Calculated properties

Calculations on Au6GeIn (I4/mmm) with GGA-PBEsol yield a mean atomic volume of 18.0 Å3/atom.

With GGA-PBEsol, we obtain for TaNi6Cd (P4/mmm) (-1% biaxial strain in the (001) plane) a spectral reflectance at 589 nm of 63.11 %, a n(589 nm) of 2.876, an imaginary refractive index (589 nm) of 4.020, a n(193 nm) of 1.189 and an imaginary refractive index (193 nm) of 2.008.

With HSE, we obtain for Ge2NZr6 (P-31m) (remark: without LO-TO splitting) a top zone-centre optical mode of 398 cm-1.

Calculations on Al3NiRh2 (P-3m1) with r²SCAN yield a DOS within ~0.2 eV of EF of 0.594 states/eV per atom.

Calculations on VCu5 (Cmmm) (on the lattice of VNi5) with N12 yield a DOS within ~0.2 eV of EF of 0.765 states/eV per atom, a DOS spin polarization near EF of 15.46 % and a maximum local spin moment of 1.374 μB.

With SevenNet-0 (machine-learned potential), we obtain for Al4MnPt2 (R-3m) a wavenumber of the lowest-lying optical phonon at the Brillouin zone centre (negative if imaginary) of 72.61 cm-1.

With AM05, we obtain for Hg2S6SeTeZn6 (Imm2) a hole effective mass mh* harmonically averaged over directions of 0.254 m_e.

Calculations on Se10Sn3V2 (P-3m1) with M06-SX yield a maximum local spin moment of 1.528 μB.

With GGA-PBEsol, we obtain for GeIr2Ni2Si (P4/mmm) a mass density of 11.92 g/cc, an average distance from each atom to its closest neighbor of 2.370 Å, a lattice constant a of 3.927 Å, a length of lattice vector c of 10.88 Å and a mean distance between the iridium site and the 10 closest atoms of 2.648 Å.

When unstrained SrTa2O6 (Pnma) is measured, the volume is 13.12 Å³/atom (diffraction). With BEEF-vdW, we obtain for SrTa2O6 (C2/m) (+1% biaxial strain in the (100) plane) a mean atomic volume of 15.5 Å3/atom.

With SevenNet-l3i5 (machine-learned potential), we obtain for palladium disulfide (Pnnm) (biaxial ε∥ = +2.4%, (100) plane) a ΔE vs. the undeformed cell of 8.260 meV atom⁻¹ and an average in-plane stress (σxx + σyy)/2 (tensile > 0) of 2.972 GPa.

With GGA-PBEsol, we obtain for BaCu2Ga2Y (P-3m1) (+1.2% [1-100] uniaxial strain) a mean atomic volume of 22.1 Å3/atom.

Calculations on Ba2Au4Sn2SeS5Te2 (P1) with M06-SX yield a theoretical minimum direct band gap of 1.567 eV.

With GGA-PBEsol, we obtain for KLiNb2Se6 (R3) a me* of 0.91 m_e.

Calculations on C12H10Cl2CdN2O4 (P-1) with DFT-LDA (remark: doubtful) yield a me* of 5.17 m_e.

With r²SCAN+rVV10, we obtain for N2SiSn (P-6m2) a theoretical band gap Eg of 0.00 eV.